First-principles data

CsCl-type RuSi (Pm-3m) by SCAN -> volume 12.2 Å³ per atom
alpha-Ge3N4 by r2SCAN+D3(BJ) -> volume 12.3 Å³ per atom
Be4SeS3 (Amm2) by TM -> volume 15.5 Å³ per atom
monoclinic Cu2Ba2STeSe (Cm), +1% isotropic strain within the (001) plane by DFT-PBEsol -> volume 25.1 Å³ per atom
Y3Lu5O4 (C2) by DFT-HSE06 -> volume 19.2 Å³ per atom
orthorhombic Pd3AuW2 (Pmm2), +2.4% uniaxial deformation along [001] by MS-PBEl -> volume 15.2 Å³ per atom
rhombohedral Nb2AgLiO6 (R3) by DFT-r2SCAN -> volume 11.7 Å³ per atom
Sn2SiGeO8 (I-4m2) by r2SCAN-L -> volume 11.1 Å³ per atom
tetragonal NiNb5 (P4/mmm) by AM05 -> volume 16.5 Å³ per atom; vs experiment: NiNb5 (Fd-3m): volume = 16.44 Å³/atom (diffraction)
monoclinic ScBrI2 (Cm) by PET-OMat-S+D3(BJ) (machine-learned potential) -> volume 41.1 Å³ per atom
rhombohedral HgPb4Se2Te3 (R3m) by DFT-PBEsol -> volume 30.1 Å³ per atom
orthorhombic AlGaNbTi (Pmmm), -2% isotropic strain within the (100) plane by DFT-r2SCAN -> volume 15.8 Å³ per atom
monoclinic Ti2Nb2CN3 (P2/m) by DFT-PBEsol -> volume 10.0 Å³ per atom
orthorhombic TaMo2TiSi4 (Pmm2), +1.5% uniaxial deformation along [010] by HISS -> volume 14.6 Å³ per atom
tetragonal Ga2MnSe4 (I-4), -1.2% isotropic strain within the (001) plane by DFT-r2SCAN -> volume 24.9 Å³ per atom; vs experiment: unstrained Ga2MnSe4 (I-4): volume = 24.76 Å³/atom (diffraction)
tetragonal Ga3Co2Ir (P4/mmm) by SevenNet-l3i5 (machine-learned potential) -> volume 12.8 Å³ per atom